Computed values

| Compound | Symmetry | Theory | Remark | Result | measured |
|---|---|---|---|---|---|
| CrGa | #227 | r2SCAN+rVV10 | - | volume 14.2 Å3/atom | CrGa (R-3m): volume 13.78 Å³/atom (diffraction) |
| VCu3 | #123 | HSE06 hybrid DFT | - | average DOS within approximately ±0.2 eV of the Fermi level 0.566 states/eV per atom; average band velocity magnitude at E_F 4.955 10⁵ m/s | - |
| Sc2MnCuSi4 | Amm2 | SevenNet-l3i5 (machine-learned potential) | - | volume 14.6 Å3/atom | - |
| Zr4NbN4 | I4/m | MACE-MPA-0 (machine-learned potential) | - | elastic constant C44 90.86 GPa; Hill-averaged Poisson ratio 0.294; polycrystalline longitudinal sound velocity 6.960 km s⁻¹; transverse acoustic velocity v_T in polycrystalline form 3.759 km s⁻¹; elastic Debye temperature θ_D 529.6 K | - |
| SrCaCu2As2 | #164 | rMS-RPBEl | - | enthalpy of formation -0.80 eV/atom | - |
| Mg3Cd2ZnS6 | P3m1 | r2SCAN meta-GGA | - | volume 23.0 Å3/atom | - |
| CrMn2Pd | #225 | DFT (PBEsol) | doubtful | average DOS within approximately ±0.2 eV of the Fermi level 1.151 states/eV per atom; average band velocity magnitude at E_F 2.680 10⁵ m/s; near-E_F spin polarization -6.43 %; maximum spin magnetic moment on a single atom 3.231 Bohr magnetons | - |
| NaAgGa2Se4 | #121 | MACE-MPA-0 (machine-learned potential) | - | incompressibility 39 GPa | - |
| MgNiGa | I4mm | MS0 | - | average DOS within approximately ±0.2 eV of the Fermi level 0.365 states/eV per atom; average band velocity magnitude at E_F 6.191 10⁵ m/s | - |
| V6CO2 | #162 | DFT (PBEsol) | - | enthalpy of formation -1.11 eV/atom | - |
| La3Au3Bi2AsH3 | R3 | r2SCAN meta-GGA | - | density 9.881 g/cc; ⟨d_NN⟩ 2.202 Å; a 7.914 Å; lattice parameter c 13.97 Å; average nearest-neighbor distance at the 3-coordinate Bi site 2.890 Å | - |
| SrCuF4 | #140 | DFT (PBEsol) | - | enthalpy of formation -2.74 eV/atom | - |